DFT results

Calculations on triclinic CuMgTeSe3O10 (space group P-1, #2) with r2SCAN+U+rVV10 yield a maximum local moment m$_{max}$ of 0.69 μ_B, a saturation magnetisation μ_0M_s of 0.00 T and a min(E$_{non}$-FM) − E$_{FM}$ of -2 meV per magnetic atom. With r2SCAN+rVV10, we obtain for GdI$_2$ (space group P$\bar{3}$m1, trigonal) a maximum local moment m$_{max}$ of 7.26 μ_B, a saturation magnetisation μ_0M_s of 0.00 T, a magnitude of the spin polarisation P at the Fermi energy of 0.00 % and a min(E$_{non}$-FM) − E$_{FM}$ of -15 meV per magnetic atom. Experiment gives GdI2 (P63/mmc) a saturation moment per atom of 2.44 μB (bulk). With DFT (r2SCAN), we obtain for orthorhombic GdTiO$_3$ a maximum local moment m$_{max}$ of 6.80 μ_B, a saturation magnetisation μ_0M_s of 1.19 T and a min(E$_{non}$-FM) − E$_{FM}$ of -35 meV per magnetic atom. In experiments on it, the saturation moment per atom is 1.216 μB (single crystal, 5 K, vibrating-sample magnetometry at 9 T). With DFT (r2SCAN), we obtain for MnNi5Ge3 (space group P63/mcm) a maximum local moment m$_{max}$ of 3.58 μ_B, a saturation magnetisation μ_0M_s of 0.41 T, a magnitude of the spin polarisation P at the Fermi energy of 1 % and a min(E$_{non}$-FM) − E$_{FM}$ of 12 meV per magnetic atom. With DFT (r2SCAN), we obtain for In4Sn3Ta3S20 (space group Pm) (remark: the magnetic order is undecided) a maximum local moment m$_{max}$ of 0.14 μ_B, a saturation magnetisation μ_0M_s of 0.01 T, a magnitude of the spin polarisation P at the Fermi energy of 44 % and a min(E$_{non}$-FM) − E$_{FM}$ of 2 meV per magnetic atom. With DFT (r2SCAN), we obtain for Ni$_{24}$OsSi$_7$ (space group Pm$\bar{3}$m, cubic) a maximum local moment m$_{max}$ of 0.84 μ_B, a saturation magnetisation μ_0M_s of 0.00 T, a magnitude of the spin polarisation P at the Fermi energy of 0.00 % and a min(E$_{non}$-FM) − E$_{FM}$ of -10 meV per magnetic atom. With DFT (r2SCAN), we obtain for NiPt$_6$Zn$_2$ (space group Amm2, orthorhombic) (remark: the magnetic order is undecided) a maximum local moment m$_{max}$ of 1.08 μ_B, a saturation magnetisation μ_0M_s of 0.00 T, a magnitude of the spin polarisation P at the Fermi energy of 0.00 % and a min(E$_{non}$-FM) − E$_{FM}$ of -1 meV per magnetic atom. With DFT (r2SCAN), we obtain for MoOsSi (space group Pnma) a maximum local moment m$_{max}$ of 0.73 μ_B, a saturation magnetisation μ_0M_s of 0.00 T, a magnitude of the spin polarisation P at the Fermi energy of 0.00 % and a min(E$_{non}$-FM) − E$_{FM}$ of -20 meV per magnetic atom. Calculations on Al$_3$TiO$_6$ (space group P1, triclinic) with r2SCAN+U yield a maximum local moment m$_{max}$ of 0.68 μ_B, a saturation magnetisation μ_0M_s of 0.00 T and a min(E$_{non}$-FM) − E$_{FM}$ of -1 meV per magnetic atom. With DFT (r2SCAN), we obtain for Al$_3$TiN$_4$ (space group Pmn2$_1$, orthorhombic) a maximum local moment m$_{max}$ of 0.62 μ_B, a saturation magnetisation μ_0M_s of 0.00 T and a min(E$_{non}$-FM) − E$_{FM}$ of -7 meV per magnetic atom. With DFT (r2SCAN), we obtain for Be6W5O20(O2)2 (space group P-4) a maximum local moment m$_{max}$ of 0.31 μ_B and a saturation magnetisation μ_0M_s of 0.03 T. With r2SCAN+U+rVV10, we obtain for La$_{10}$Cu$_7$O$_{22}$ (space group Cmmm, orthorhombic) a maximum local moment m$_{max}$ of 0.61 μ_B, a saturation magnetisation μ_0M_s of 0.00 T and a min(E$_{non}$-FM) − E$_{FM}$ of -161 meV per magnetic atom. Calculations on Mo$_4$CrAs$_4$ (space group I4/m, tetragonal) with DFT-PBEsol yield a maximum local moment m$_{max}$ of 0.90 μ_B, a saturation magnetisation μ_0M_s of 0.00 T, a magnitude of the spin polarisation P at the Fermi energy of 0.00 % and a min(E$_{non}$-FM) − E$_{FM}$ of -11 meV per magnetic atom. Calculations on ScVFe$_2$ (space group Fm$\bar{3}$m, cubic) with DFT (r2SCAN) yield a maximum local moment m$_{max}$ of 2.44 μ_B, a saturation magnetisation μ_0M_s of 0.32 T and a magnitude of the spin polarisation P at the Fermi energy of 41 %. With DFT (r2SCAN), we obtain for full-Heusler Fe$_2$VGa a maximum local moment m$_{max}$ of 2.19 μ_B, a saturation magnetisation μ_0M_s of 0.00 T and a magnitude of the spin polarisation P at the Fermi energy of 0.00 %. Calculations on YCoSi (space group P4/nmm, tetragonal) with DFT (r2SCAN) yield a maximum local moment m$_{max}$ of 0.93 μ_B, a saturation magnetisation μ_0M_s of 0.00 T, a magnitude of the spin polarisation P at the Fermi energy of 0.00 % and a min(E$_{non}$-FM) − E$_{FM}$ of -17 meV per magnetic atom.